{"compound": "RhPdNi2Ge2", "space_group": "P4mm", "method": "PET-OMat-S (machine-learned potential)", "cell volume per atom [Å³/atom]": 14}
{"compound": "tetragonal W2SO5", "space_group": "P4mm, tetragonal", "method": "HSE06", "cell volume per atom [Å³/atom]": 19}
{"compound": "CrGaSe3", "space_group": "P21/m", "system": "spins alternating (010) planes", "method": "rev-vdW-DF2", "cell volume per atom [Å³/atom]": 23, "observed": "CrGaSe3 (Pnma): volume 23.41 Å³/atom (diffraction)"}
{"compound": "K2TaAlO6", "space_group": "Fm-3m", "system": "-3% uniaxial strain along [001]", "method": "r2SCAN", "cell volume per atom [Å³/atom]": 12}
{"compound": "trigonal Sn2In2Te5", "space_group": "P-3m1, trigonal", "system": "P-3m1 order with 0% unlike pairs", "method": "rev-vdW-DF2", "cell volume per atom [Å³/atom]": 31}
{"compound": "tetragonal Ti4RuCo4Ni", "space_group": "P4/mmm, tetragonal", "system": "+0.75% biaxial strain in the (001) plane", "method": "PET-OMat-S (machine-learned potential)", "cell volume per atom [Å³/atom]": 13}
{"compound": "LaScOTe2", "space_group": "P4/nmm", "method": "PBEsol", "cell volume per atom [Å³/atom]": 25}
{"compound": "monoclinic Sn2Ge5Se3Te4", "space_group": "Cm, monoclinic", "system": "+1% biaxial strain in the (100) plane", "method": "SevenNet-l3i5 (machine-learned potential)", "cell volume per atom [Å³/atom]": 29}
{"compound": "hexagonal tungsten mononitride", "space_group": "P6_3mc, hexagonal", "method": "PBEsol", "cell volume per atom [Å³/atom]": 12, "observed": "WN (P-6m2): volume 10.23 Å³/atom (diffraction)"}
{"compound": "tetragonal CaPt2ZnGa", "space_group": "P4/nmm, tetragonal", "method": "AM05", "cell volume per atom [Å³/atom]": 18}
{"compound": "monoclinic ScTaFeGe2", "space_group": "C2/m, monoclinic", "method": "GAM", "cell volume per atom [Å³/atom]": 16}
{"compound": "CsCl-type TiRu", "method": "PBEsol", "cell volume per atom [Å³/atom]": 14, "observed": "volume 14.42 Å³/atom (diffraction)"}
{"compound": "PdCu4", "space_group": "P42/m", "system": "-2.4% biaxial strain in the (001) plane", "method": "PET-MAD-S 1.6 (machine-learned potential)", "cell volume per atom [Å³/atom]": 12, "observed": "unstrained PdCu4 (P42/m): volume 12.44 Å³/atom (diffraction)"}
{"compound": "orthorhombic Ge3Sn2SeTe4", "space_group": "Imm2, orthorhombic", "method": "SevenNet-l3i5 (machine-learned potential)", "cell volume per atom [Å³/atom]": 30}
{"compound": "UCoP2", "space_group": "P4/nmm", "system": "+1% uniaxial strain along [001]", "method": "LDA", "remark": "doubtful", "cell volume per atom [Å³/atom]": 15}
{"compound": "AuCd2InSe4", "space_group": "I-42m", "method": "PBEsol", "cell volume per atom [Å³/atom]": 28}
{"compound": "monoclinic Nb2TiSe6", "space_group": "C2/m, monoclinic", "method": "rVV10", "cell volume per atom [Å³/atom]": 23}
{"compound": "NaCl-type lutetium bismuthide", "method": "LDA", "cell volume per atom [Å³/atom]": 28}
{"compound": "monoclinic gold monoselenide", "space_group": "C2/c, monoclinic", "method": "PET-OMat-S (machine-learned potential)", "cell volume per atom [Å³/atom]": 24, "observed": "AuSe (C2/m): volume 23.02 Å³/atom (diffraction)"}
{"compound": "tetragonal MgC4O4", "space_group": "I4_1/amd, tetragonal", "method": "r2SCAN", "cell volume per atom [Å³/atom]": 11}
{"compound": "monoclinic C2CuN2Se2", "space_group": "C2/m, monoclinic", "method": "HSE06+D3(BJ)", "cell volume per atom [Å³/atom]": 18}
{"compound": "hexagonal TiSiC2", "space_group": "P6_3mc, hexagonal", "system": "-0.75% uniaxial strain along [11-20]", "method": "r2SCAN", "cell volume per atom [Å³/atom]": 12}
{"compound": "Ba2SrAl2SnS9", "space_group": "P-3m1", "method": "PBEsol", "cell volume per atom [Å³/atom]": 22}
{"compound": "hexagonal W3Co2Al3", "space_group": "P-62m, hexagonal", "system": "-1.2% biaxial strain in the (11-20) plane", "method": "r²SCAN+SOC", "cell volume per atom [Å³/atom]": 14}